* Pt4Co4Si3Ge (Pm, No. 6): PBEsol+DMFT largest paramagnetic-state d-shell local moment at long times 0.625 μB, largest instantaneous d-shell magnetic moment 1.491 μB, quasiparticle mass enhancement 1.761
* CaSnN2 (P4/nmm): LDA median optical excitation energy 5.232 eV
* C8H10ClN3O (P-1, No. 2), 0.5 GPa: HSE06+D3(BJ) computed minimum direct energy gap 3.758 eV
* BaNiPb2 (Cmcm, No. 63): LDA near-Fermi-level density of states (DOS, window half-width ≈ 0.2 eV) 0.648 states/eV per atom
* LiZrIrSi (F-43m, No. 216): LDA harmonic average of the effective mass of holes over crystal directions 0.653 m_0, G_VRH 86.02 GPa, Young's modulus E in the Hill approximation 224.2 GPa, elastic constant C11 264.1 GPa, elastic constant C12 152.2 GPa
* L12 Fe3Ga (Pm-3m), -1.5% uniaxial strain along [111]: LDA magnetization M 1.60 μB per atom
* RbNaBa2P2 (P-4m2, No. 115): MS-B86bl electron effective mass m* 0.30 m_0
* PdSiS (Pca21, No. 29): PET-OMat-S (machine-learned potential) G_VRH 59.19 GPa, Young's modulus E in the Hill approximation 151.6 GPa, Poisson's ratio (Hill) 0.280, polycrystalline longitudinal sound velocity 5.918 km s⁻¹, transverse wave speed cT in a polycrystalline solid 3.271 km s⁻¹, Debye temperature ΘD from the average sound velocity 424.8 K
* lead metaantimonate (P-31m, No. 162), 2.5 GPa: r²SCAN lattice parameter a 5.300 angstrom, lattice parameter c 5.307 angstrom, density 7.030 g/cm3, mean nearest-neighbor separation 2.053 angstrom, shortest Pb nearest-neighbour distance 2.539 angstrom, longest Pb–neighbour distance in the first coordination sphere 2.539 angstrom [observed: PbSb2O6 (hexagonal, P-31m) at ambient pressure: a = 5.298, c = 5.375 Å (X-ray diffraction)]
* Pb3SnSe4 (I-42m, No. 121): GGA-PBEsol volume per atom 29.7 Å3/atom
* NaBa3Ta2O9 (P-3m1, No. 164): BEEF-vdW near-Fermi-level density of states (DOS, window half-width ≈ 0.4 eV) 0.668 states/eV per atom
* AlGaWO6 (P-31c, No. 163): GGA-PBEsol volume per atom 9.9 Å3/atom
* C8H7BrO2Ru (P-1, No. 2): vdW-DF2 volume per atom 12.5 Å3/atom [observed: volume = 12.71 Å³/atom (298 K, diffraction)]
* Ba4Ru2SO7 (C2/m, No. 12): r2SCAN+rVV10 volume per atom 16.2 Å3/atom
* Sr2Ni2SnSi3 (Cm, No. 8), -0.75% strain applied along the [100] axis: vdW-DF-C09 near-Fermi-level density of states (DOS, window half-width ≈ 0.4 eV) 0.451 states/eV per atom
* Pb2MgZnTe4 (Pm, No. 6): HSE06 formation enthalpy -0.54 eV atom⁻¹
* Rh3PtCu4 (P2/m), at 4 GPa: r²SCAN computed energy gap 0.00 eV
* BaReF6 (R-3m, No. 166): r²SCAN formation enthalpy -3.12 eV atom⁻¹
* WMo2S6 (P-6m2): BEEF-vdW computed minimum direct energy gap 1.411 eV
* MgZn4Se4Te (R3m, No. 160): MACE-MPA-0+D3(BJ) (machine-learned potential) lowest optical phonon frequency at Γ (imaginary shown as negative) 22.91 cm-1
* PbMoF6 (P312, No. 149), -1.5% strain applied along the [0001] axis: LDA computed energy gap 0.00 eV
* Fe4Ir2GaSi (P-4m2): PET-OMat-S (machine-learned potential) G_VRH 70.15 GPa, Young's modulus E in the Hill approximation 186.7 GPa, elastic constant C11 302.3 GPa, elastic constant C12 90.31 GPa, elastic constant C13 160.4 GPa, elastic constant C33 229.1 GPa
* Fe2CoPdNi4 (P4/mmm, No. 123): GGA-PBEsol bulk modulus B0 217 GPa
* TiW5Al2 (P-4m2, No. 115): GGA-PBEsol elastic constant C33 451.1 GPa, elastic constant C44 108.9 GPa, Poisson's ratio (Hill) 0.271, polycrystalline longitudinal sound velocity 5.461 km s⁻¹, transverse wave speed cT in a polycrystalline solid 3.060 km s⁻¹, Debye temperature ΘD from the average sound velocity 409.3 K